Simulation summary

orthorhombic Ni<sub>3</sub>AgCu<sub>2</sub>Sn<sub>2</sub> [Cmmm], V<sub>Sn</sub><sup>0</sup> center (site 1 of 2), 32-site supercell, all Δμ = 0 relative to the elemental phases / DFT-r2SCAN / formation energy: 1.89 eV
trigonal Ga<sub>2</sub>AlP<sub>3</sub> [P3m1], (11-20) facet, 7.8 Å slab / DFT (LDA) / electron affinity: 4.40 eV
rhombohedral Ba<sub>3</sub>Al<sub>3</sub>SiGe<sub>2</sub> [R32], (10-10) facet, 6.6 Å slab / DFT-PBEsol (remark: doubtful: it includes the strain energy of another functional's geometry) / surface energy: 0.89 J/m²
NbWS2Se2 [P3m1] / vdW-DF-C09 (remark: doubtful) / density of states within about 0.4 eV of the Fermi level: 0.385 states/eV per atom
orthorhombic PbCaO<sub>2</sub> [Pmma], (100) facet, 9.8 Å slab / DFT-PBE / surface energy: 0.30 J/m²
rhombohedral VTaC<sub>2</sub> [R-3m], (11-20) facet, 4.6 Å slab / DFT-PBE / surface energy: 3.27 J/m²
delta′-Ti2N [I41/amd], (100) surface, 10.3 Å film / DFT-PBEsol / surface energy: 2.12 J/m²
Sn2Ge2H, sheet, with Br for the outermost H / DFT-PBE / computed band gap: 0.00 eV
titanium, slab cut parallel to the (0001) plane, ca. 12 Å thick, outermost titanium exchanged for zirconium / AM05 / density of states within about 0.2 eV of the Fermi level: 0.875 states/eV per atom
As2Se3, neutral Se vacancy (site 1 of 3) in a sheet, 30-atom cell / DFT-r2SCAN / computed widest gap near the Fermi level: 1.168 eV / computed gap between filled and empty levels: 1.168 eV
monoclinic ordered Zr<sub>0.5</sub>Ti<sub>0.5</sub>Te<sub>2</sub> [P2/m], 2D form, 1L nanosheet / PBE+D3(BJ) / mean distance to the nearest neighbour: 2.803 Å / height between the outermost atoms: 3.645 Å / lattice constant a: 3.777 Å / lattice constant b: 6.606 Å
orthorhombic Ti<sub>2</sub>AlN [Cmcm], V<sub>Al</sub><sup>0</sup> center, 32-atom supercell, -0.5% in-plane biaxial strain, (10-10)-oriented in the ordered crystal's frame / r2SCAN+rVV10 / density of states within about 0.4 eV of the Fermi level: 0.509 states/eV per atom
orthorhombic ordered In<sub>0.4</sub>Al<sub>0.6</sub>As [Imm2] / PBE+D3 (remark: doubtful: it includes the strain energy of another functional's geometry) / formation energy: -0.40 eV per atom
orthorhombic MoReS<sub>4</sub> [Pmmn] / PBE+D3(BJ) / volume: 17.0 Å³ per atom
monoclinic arsenic tritelluride [C2/m], 2D form, 4 ML / PBE+D3(BJ) / mean distance to the nearest neighbour: 2.745 Å / height between the outermost atoms: 27.20 Å / mean spacing of the layers: 7.002 Å
tetragonal Nb<sub>3</sub>Ga<sub>2</sub> [P4/mbm] / DFT (LDA) / density of states within about 0.4 eV of the Fermi level: 0.433 states/eV per atom
rhombohedral ordered SnS<sub>1.75</sub>Se<sub>0.25</sub> [R3m], V<sub>S</sub><sup>0</sup> center (site 3 of 3), calculated in a cell of 24 atoms / PBE+D3 / computed gap between filled and empty levels: 0.139 eV
monoclinic ScBi<sub>2</sub>SbTe<sub>6</sub> [Cm], 2D form, 2 ML / PBE+D3(BJ) (remark: doubtful) / electron affinity: 3.94 eV
Zn2STe [P3m1] / DFT-PBEsol / volume: 23.3 Å³ per atom
cubic Li<sub>2</sub>AuGa [F-43m], Al<sub>Ga</sub> center, 1 out of 8 / DFT-r2SCAN / substitution energy: -0.01 eV
orthorhombic Mg<sub>2</sub>CdSe<sub>2</sub>S [Cmc2<sub>1</sub>] / DFT (LDA) / hole mass (harmonic mean over directions): 0.468 m_e / energy of mixing from Cd3Se2S and Mg3Se2S in the Cmc21 structure: 5.070 meV/atom
cubic AgAu<sub>7</sub> [Fm-3m], V<sub>Ag</sub><sup>0</sup> center, 32-atom simulation cell, Ag-rich chemical potentials / DFT-PBE / formation energy: 0.55 eV
Sb4SeTe5 [C2/m], neutral Sb interstitial, 30-atom cell, from the pure elements / r2SCAN+rVV10 (remark: doubtful: it includes the strain energy of another functional's geometry) / formation energy: 2.95 eV
fluorite-type cobalt disilicide, Sb<sub>Si</sub> center, 1 out of 16 / DFT-PBEsol / substitution energy: 1.71 eV
monoclinic CdHg<sub>4</sub>ZnSe<sub>3</sub>Te<sub>3</sub> [Cm] / DFT-PBEsol / formation energy: -0.26 eV per atom
2H-silicon, (11-20) facet, 9.6 Å slab, dangling bonds saturated with H / HSE06@PBE / computed band gap: 1.95 eV [experiment: bulk Si (4-layer polytype, P63/mmc): band gap 1.2 eV (optical transmission)]
trigonal MgCd<sub>5</sub>O<sub>6</sub> [P3m1] / MACE-MPA-0 (machine-learned potential) / volume: 16.3 Å³ per atom
orthorhombic Ir<sub>3</sub>Ru [Imm2] / PET-OMAD-S (machine-learned potential) / volume: 13.8 Å³ per atom
wurtzite mercury telluride [P6<sub>3</sub>mc], (11-20) facet, 11.5 Å slab / r2SCAN+rVV10 (remark: doubtful: it includes the strain energy of another functional's geometry) / surface energy: 0.22 J/m²
monoclinic Ge<sub>2</sub>ScSbTe<sub>5</sub> [Cm], (010) facet, 8.9 Å slab / DFT-PBE / electron affinity: 4.33 eV
rhombohedral LiRuF<sub>6</sub> [R-3], Ir<sub>Ru</sub> center, 1 out of 4 / DFT-PBE / mean distance from the doped site to its 6 nearest neighbours: 1.914 Å
Ir3Co8Ni3 [P3m1] / DFT-PBE / density of states within about 0.4 eV of the Fermi level: 1.205 states/eV per atom / spin polarisation near the Fermi level: -37.68 % / largest spin moment on one atom: 1.820 μB